r²SCAN predicts that monoclinic ordered Sn0.5Si0.5O2 in P2_1, #4 has a volume of 14.6 Å³ per atom.

DFT-LDA predicts that Ga4TeSeS2 in P3m1 has a volume of 23.6 Å³ per atom.

GGA-PBEsol predicts that rhombohedral Lu2ScAlO6 in R3, #146 has a volume of 11.5 Å³ per atom.

PET-MAD-S 1.6 (machine-learned potential) predicts that InBNSb in R3m has a volume of 17.4 Å³ per atom.

optB88-vdW predicts that trigonal HfSnTe4 in P-3m1, #164 has a volume of 33.3 Å³ per atom.

GGA-PBE predicts that ZrTa2C3 in C2/m (Immm order) has a volume of 11.8 Å³ per atom.

RPBE predicts that trigonal CaMg2Bi2 in P-3m1, #164 has a volume of 32.1 Å³ per atom. In experiments on it, the volume is 29.57 Å³/atom (173 K, diffraction).

GFN1-xTB (tight binding) gives Ga3Al2P5 in R3m a volume of 22.0 Å³ per atom.